Simulation summary

Ni3AuCu2Bi2 in Amm2 was studied in MACE-MPA-0 (machine-learned potential), where its lowest optical phonon at the zone centre (negative if imaginary) equals 50.83 cm⁻¹.

Within r²SCAN, C₃Ta₂Zr in Immm is found to have a volume of 11.7 Å³ per atom.

Within rev-vdW-DF2, MoS₈W₃ in Imm2 (at 8 GPa) is found to have a calculated band gap of 0.51 eV. Experiment gives Mo0.25W0.75S2 (alloy, P63/mmc) an optical gap of 1.9 eV (1 layer, reflectance contrast at room temperature).

bromoform (CHBr₃) in P6₃ (at 4 GPa) was studied in LDA, where its electron effective mass equals 0.72 electron masses.

Within HSE, HfNi₂Ru₄Zn in Amm2 (-2.25% biaxial strain in the (001) plane, other dimensions held) is found to have a density of states within about 0.2 eV of the Fermi level of 0.617 states/eV per atom, an energy relative to the unstrained cell of 23.93 meV/atom and a mean in-plane stress, positive in tension of -13.14 GPa.

Au₄Cd₃Sc₂ in P-3m1 was studied in SOGGA, where its density of states within about 0.2 eV of the Fermi level equals 0.496 states/eV per atom.

BePb₃SSe₃ in Cm was studied in GGA-PBEsol, where its electron effective mass equals 0.40 electron masses.

Within GGA-PBEsol, Ga₃Y in I4/mmm is found to have a volume of 19.0 Å³ per atom.

Within GAM, GaI₄In₂Na in P2/m is found to have a formation energy of -0.78 eV per atom.

Pb₅SSe₄ in Immm was studied in GGA-PBEsol, where its volume equals 27.8 Å³ per atom.

Within r²SCAN, AgAu₇CuSn₂ in Cm (-2.25% uniaxial strain along [100]) is found to have a mean transverse strain of 1.106 %.

Within HSE, In₃Pd₄Sn₃ in Pm is found to have a density of states within about 0.4 eV of the Fermi level of 0.303 states/eV per atom.

Within r²SCAN, CoFe₃N₄ in P-43m (+1% biaxial strain in the (001) plane) is found to have a density of states within about 0.2 eV of the Fermi level of 0.440 states/eV per atom, an energy relative to the unstrained cell of 1.756 meV/atom and a mean in-plane stress, positive in tension of 3.073 GPa.

V2MoAl in P42/mmc (-0.5% uniaxial strain along [110]) was studied in MS-PBEl, where its density of states within about 0.2 eV of the Fermi level equals 1.348 states/eV per atom.

Within GGA-PBEsol, Cd8SeS3Te4 in C2 is found to have a hole mass (harmonic mean over directions) of 0.178 m_e.

Within HSE, In₇Pb₅ in Pmm2 is found to have a density of states within about 0.4 eV of the Fermi level of 0.408 states/eV per atom.

Within optB88-vdW, B₄CoFeNi₆ in Amm2 (at 12 GPa) is found to have a density of states within about 0.4 eV of the Fermi level of 0.736 states/eV per atom, a spin polarisation near the Fermi level of -15.72 % and a largest spin moment on one atom of 1.830 μB.

C2H12N12O4 in C2/c was studied in r2SCAN+D3(BJ), where its volume equals 8.9 Å³ per atom. In experiments on C2H12N12O4 (C2/c), the volume is 9.21 Å³/atom (173 K, diffraction).

Cu₂GaS₄V in I-4 was studied in HSE (remark: doubtful: it includes the strain energy of another functional's geometry), where its formation energy equals -0.82 eV per atom.

Within mBEEF, Ru₂Si₄TiW in P2/m (remark: doubtful: it includes the strain energy of another functional's geometry) is found to have a formation energy of -0.39 eV per atom.

O₆SnSrZr₂ in R3 (at 8 GPa) was studied in LAK (remark: doubtful), where its hole mass (harmonic mean over directions) equals 3.324 m_e.

Within LDA, CrP₈Ti in C2 is found to have a magnetic moment of 0.04 μB per atom.

BaCu2GeS4 in I-42m was studied in RS-DDH, where its onset of strong absorption (10 per μm) equals 3.128 eV, its reflectance at 589 nm equals 20.91 %, its refractive index at 589 nm equals 2.685, its extinction coefficient at 589 nm equals 0.000, its refractive index at 193 nm equals 2.642 and its extinction coefficient at 193 nm equals 1.127.

MoS₈Sn₂Zr in C2/m was studied in GAM (remark: doubtful: it includes the strain energy of another functional's geometry), where its formation energy equals -0.35 eV per atom.